| formula | symmetry | system | functional | remark | result | measured |
|---|---|---|---|---|---|---|
| cubic intermetallic EuRh2 | Fd-3m, #227 | - | PBEsol | - | N(E) within ~0.2 eV of EF 2.594 states/eV per atom; spin polarization near EF 76.36 %; largest single-site spin moment (m_max) 6.634 Bohr magnetons | - |
| tetragonal Ti2FeIr2CuGa2 | P-4m2, #115 | P-4m2 order with 100% unlike pairs | optPBE-vdW | - | total magnetic moment per atom 0.00 μ_B/atom | - |
| rhombohedral CdFeC2O6 | R-3, #148 | spins ferromagnetic | r²SCAN+rVV10 | - | computed VBM–CBM gap 0.00 eV | - |
| hexagonal lanthanum nickel antimonide (LaNiSb) | P63/mmc, #194 | +3.6% biaxial strain in the (10-10) plane | r2SCAN | - | c 8.826 Å; theoretical density 7.171 g/cm3; average nearest-neighbour interatomic distance 2.744 Å; shortest Sb–neighbor distance in the first coordination shell 2.531 Å; longest Sb–X distance (X = first-shell neighbor) 2.551 Å; ε⊥ (normal to the (10-10) plane) -3.490 % | unstrained LaNiSb (P63/mmc): a = 4.406, c = 8.396 Å (X-ray powder diffraction) |
| tetragonal AgCuHgSnTe4 | I-4, #82 | +1.5% uniaxial strain along [100] | BEEF-vdW | - | average volume per atom 34.2 Å3/atom | - |
| trigonal ordered Ti1.5Hf1.5C2 | P3m1, #156 | - | optPBE-vdW | - | formation energy per atom -0.78 eV per atom | - |
| tetragonal copper chromium selenide (Cu2CrSe4) | P-42m, #111 | - | LDA | doubtful: the gap is so narrow that the bands may be crossed or inverted | computed Eg^dir 0.132 eV | - |
| rhombohedral tin copper silver sulfide (Sn3Cu2AgS8) | R-3m, #166 | - | PBEsol | without LO-TO splitting | highest-frequency Γ mode without LO–TO splitting 358 cm-1 | - |
| ZrSnS2Se2 | Cm | - | rVV10 | - | average volume per atom 25.5 Å3/atom | - |
| rhombohedral yttrium tungsten oxide (Y6WO12) | R-3, #148 | - | PET-OMAD-S (machine-learned potential) | - | average volume per atom 13.3 Å3/atom | volume 13.48 Å³/atom (diffraction) |
| cubic intermetallic VAu3 | Pm-3m, #221 | spins tetrahedral | PBEsol | - | N(E) within ~0.4 eV of EF 1.263 states/eV per atom; largest single-site spin moment (m_max) 2.419 Bohr magnetons; relative energy (FM start = 0) 136.2 meV per V atom | - |
| rhombohedral Mg5HgSSe5 | R3, #146 | - | PBEsol | - | formation energy per atom -1.07 eV per atom | - |
| rhombohedral ordered Mg0.8Zn0.2Te | R-3m, #166 | - | HSE06 | - | computed Eg^dir 0.904 eV | - |
| trigonal ordered Hg0.25Zn0.75S | P3m1, #156 | +1% biaxial strain in the (0001) plane | r2SCAN | - | ε⊥ (normal to the (0001) plane) -0.669 % | - |
| orthorhombic intermetallic Hf3Nb2Pt | Cmmm, #65 | on the lattice of Ta3Nb2Pt | r2SCAN | - | computed VBM–CBM gap 0.00 eV | - |
| rhombohedral intermetallic Ti2NbCo6Ni3 | R3m, #160 | +1% biaxial strain in the (11-20) plane | MS-PBEl | - | computed VBM–CBM gap 0.00 eV | - |
| Ni7Ge4 | Imm2 | - | PBEsol | - | N(E) within ~0.4 eV of EF 0.523 states/eV per atom | - |
| rhombohedral ordered Mg0.4Cd0.6Se0.6Te0.4 | R3m, #160 | -1.5% biaxial strain in the (10-10) plane | PET-MAD-S 1.6+D3(BJ) (machine-learned potential) | - | average volume per atom 29.4 Å3/atom | - |
| monoclinic cadmium tantalum oxide (Cd2Ta2O7) | C2/m, #12 | - | WC | doubtful: it includes the strain energy of another functional's geometry | formation energy per atom -2.26 eV per atom | - |
| trigonal Nb2MoS2Se4 | P3m1, #156 | - | r²SCAN+D3(BJ) | - | average volume per atom 21.2 Å3/atom | - |
| La2Rh4NiAs3 | P-4m2 | - | MACE-MPA-0 (machine-learned potential) | - | average volume per atom 18.2 Å3/atom | - |
| rhombohedral molybdenum tin carbide (Mo2SnC) | R3m, #160 | - | r2SCAN | - | theoretical density 9.084 g/cm3; average nearest-neighbour interatomic distance 2.331 Å; a-axis length 3.165 Å; c 20.39 Å; average distance from the Sn site to its 13 nearest neighbors 3.079 Å | - |
| orthorhombic ordered Cs2AgP0.5As0.5 | Amm2, #38 | -1.6% biaxial strain in the (100) plane | r2SCAN | - | average volume per atom 35.5 Å3/atom | - |
| orthorhombic ZnSiSb2 | Pna21, #33 | - | TM | - | mh* (harmonic average over directions) 0.144 m_0 | - |
| tetragonal vanadium manganese silicide (V5MnSi2) | P-4m2, #115 | - | PET-MAD-S 1.6 (machine-learned potential) | - | average volume per atom 12.4 Å3/atom | - |
| orthorhombic intermetallic Ta3Ni5 | Cmmm, #65 | - | LDA | - | N(E) within ~0.2 eV of EF 0.616 states/eV per atom | - |
| cubic lithium hafnium iridium germanide (LiHfIrGe) | F-43m, #216 | - | WC | without LO-TO splitting | highest-frequency Γ mode without LO–TO splitting 402 cm-1 | - |
| InAl3N2As2 | Cmm2 | - | PET-OMAD-S (machine-learned potential) | doubtful: it relaxed to a cell whose proportions differ from the given one's by over 8%; without LO-TO splitting | highest-frequency Γ mode without LO–TO splitting 539 cm-1 | - |
| orthorhombic AuC2N3 | Cmcm, #63 | - | r2SCAN | doubtful | mh* (harmonic average over directions) 0.851 m_0 | - |
| tetragonal Ag2CuSiO4 | I-4, #82 | - | SevenNet-0 (machine-learned potential) | - | elastic constant C11 111.2 GPa; elastic constant C12 105.2 GPa; elastic constant C13 90.01 GPa; elastic constant C33 96.44 GPa; elastic constant C44 -1.91 GPa | - |
| tetragonal intermetallic RuCoCuAl | P4mm, #99 | - | PBEsol | - | compression modulus 203 GPa | - |
| hexagonal barium niobium boride (BaNbB4) | P6/mmm, #191 | on the lattice of CaNbB4 | LDA | - | N(E) within ~0.2 eV of EF 0.334 states/eV per atom | - |